Calculations on the (010) surface of Au3F8 (P21/c) (ending in F over Au, from the bulk band edges) with DFT-HSE06 yield an ionization potential (IP) of 9.48 eV.

Calculations on BaMgSi (001) (Pnma, No. 62) (top layer Ba, then Si, from the bulk band edges) with DFT-HSE06 (remark: The ionisation energy lies outside the usual range, so it may be wrong) yield an ionization potential (IP) of 1.28 eV.

With DFT-HSE06, we obtain for K<sub>2</sub>Cu<sub>3</sub>(SeO<sub>3</sub>)<sub>4</sub> (01-1) (P-1, No. 2) (top layer O, then Se, from the bulk band edges) an ionization potential (IP) of 7.06 eV.

Calculations on hexagonal elpasolite Cs<sub>2</sub>NaCrF<sub>6</sub> (11-20) (top layer 2 F, then Cs<sub>2</sub>NaCrF<sub>2</sub>, from the bulk band edges) with r2SCAN+U yield an ionization potential (IP) of 6.40 eV.

Calculations on calcium ferrite-type SrSc<sub>2</sub>O<sub>4</sub> (100) (top layer Sr, then O, from the bulk band edges) with DFT-HSE06 yield an ionization potential (IP) of 4.91 eV.

With DFT-HSE06, we obtain for CuAu-ordered Ga<sub>2</sub>AsP (100) (top layer GaP, then GaAs, from the bulk band edges) an ionization potential (IP) of 5.48 eV.

With DFT-HSE06, we obtain for RbYbO<sub>2</sub> (10-14) (R-3m, No. 166) (top layer O, then RbYb, from the bulk band edges) an ionization potential (IP) of 4.34 eV.

Calculations on Cs<sub>3</sub>AlGe<sub>2</sub>O<sub>7</sub> (110) (C2/c, No. 15) (top layer half a layer of Cs<sub>4</sub>O<sub>2</sub>, then Ge, from the bulk band edges) with DFT-r2SCAN yield an ionization potential (IP) of 4.47 eV.

Calculations on Ba<sub>2</sub>Mg(BO<sub>3</sub>)<sub>2</sub> (01-15) (R-3m, No. 166) (top layer O, then 2 O, from the bulk band edges) with DFT-HSE06 yield an ionization potential (IP) of 5.88 eV.

With DFT-HSE06, we obtain for antiferrodistortive SrTiO<sub>3</sub> (101) (top layer half a layer of SrO<sub>3</sub>, then Ti, SrO<sub>3</sub> and Ti, from the bulk band edges) an ionization potential (IP) of 6.93 eV. In experiments on SrTiO3 (cubic perovskite, Pm-3m), the ionisation energy is 7.5 eV ((001) face, photoelectron spectroscopy).

Calculations on olivine-type Na<sub>2</sub>ZnCl<sub>4</sub> (010) (top layer half a layer of Na, then Cl, from the bulk band edges) with DFT-HSE06 yield an ionization potential (IP) of 7.95 eV.

Calculations on CaScS<sub>2</sub>F (111) (P4/nmm, No. 129) (top layer Ca, then S, from the bulk band edges) with DFT-r2SCAN yield an ionization potential (IP) of 5.33 eV.

With DFT-r2SCAN, we obtain for Hf<sub>2</sub>Ru<sub>3</sub>Sb<sub>2</sub> (10-11) (R3m, No. 160) (top layer Sb, then Ru, Hf, Ru, Sb and Ru, from the bulk band edges) an ionization potential (IP) of 4.23 eV.

With DFT-HSE06, we obtain for BaIn<sub>2</sub>O<sub>4</sub> (100) (P2<sub>1</sub>/c, No. 14) (top layer O, then BaIn, from the bulk band edges) an ionization potential (IP) of 6.08 eV.

With DFT-r2SCAN, we obtain for SrCuF<sub>4</sub> (112) (I4/mcm, No. 140) (top layer F, then 2 F, F and Sr<sub>2</sub>Cu<sub>2</sub>, from the bulk band edges) an ionization potential (IP) of 7.25 eV.

With DFT-HSE06, we obtain for half-Heusler TiRhSb (100) (top layer half a layer of Rh, then TiSb, from the bulk band edges) an ionization potential (IP) of 4.53 eV.

Calculations on the (110) surface of KInTe2 (I4/mcm) (ending in half a plane of K over Te, from the bulk band edges) with r2SCAN+rVV10 yield an ionization potential (IP) of 3.57 eV.

Calculations on NaCu<sub>2</sub>(SeO<sub>4</sub>)<sub>2</sub>(OH)<sub>2</sub> (20-3) (C2/m, No. 12) (top layer OH (out of O<sub>5</sub>H), then 4 O (out of O<sub>5</sub>H) and Se, from the bulk band edges) with DFT-r2SCAN yield an ionization potential (IP) of 6.99 eV.

With DFT-HSE06, we obtain for Ba<sub>3</sub>TaAs<sub>3</sub>O (001) (Pnma, No. 62) (top layer Ba<sub>3</sub>As, then 2 As, from the bulk band edges) an ionization potential (IP) of 3.52 eV.

With DFT-r2SCAN, we obtain for the (100) surface of ZnGaAlO4 (Imma) (ending in half a plane of O over half a plane of Al, half a plane of O and ZnGaO2, from the bulk band edges) an ionization potential (IP) of 7.73 eV.

Calculations on Mg<sub>2</sub>SeS (11-20) (P3m1, No. 156) (top layer Mg<sub>2</sub>SeS, then Mg<sub>2</sub>SeS, from the bulk band edges) with DFT-r2SCAN yield an ionization potential (IP) of 6.56 eV.

Calculations on AgBiCu<sub>2</sub>F<sub>8</sub> (112) (I422, No. 97) (top layer F, then F, F, F and AgBiCu<sub>2</sub>, from the bulk band edges) with DFT-r2SCAN yield an ionization potential (IP) of 6.89 eV.

With r2SCAN+rVV10, we obtain for the (310) facet of Ca3AsBr3 (Pm-3m) (terminated by CaAs (out of CaAsBr), with a half layer of Ca2Br2, CaAs (out of CaAsBr) and Ca2Br2 beneath, from the bulk band edges) an ionization potential (IP) of 4.70 eV.

Calculations on Sm<sub>3</sub>InS<sub>6</sub> (010) (Pnnm, No. 58) (top layer half a layer of In, then S, from the bulk band edges) with DFT-HSE06 (remark: 4f levels left out) yield an ionization potential (IP) of 6.78 eV.